DFT results

LaGa6Si (P4/mmm)
functional: HISS
volume: 19.6 Å³/atom

Ti2MoAu (Ama2)
functional: PET-OMAD-S (machine-learned potential)
volume: 15.7 Å³/atom

VTaC2 (R-3m)
functional: LDA
volume: 9.7 Å³/atom

rock-salt TaC (Fm-3m), -0.8% biaxial strain in the (110) plane
functional: HSE03+SOC
volume: 10.9 Å³/atom
lab value: unstrained TaC (Fm-3m): volume = 11.04 Å³/atom (diffraction)

Mg5ZnO6 (P-3m1)
functional: rigid-ion Morse (force field)
volume: 9.4 Å³/atom

Mn3N (P6_322)
functional: rMS-RPBEl
remark: not the ground state
volume: 11.3 Å³/atom

CoBiSe (Pmn2_1)
functional: PET-OMat-S (machine-learned potential)
volume: 20.1 Å³/atom

HfMoN2 (Pmmn)
functional: PBEsol
volume: 10.6 Å³/atom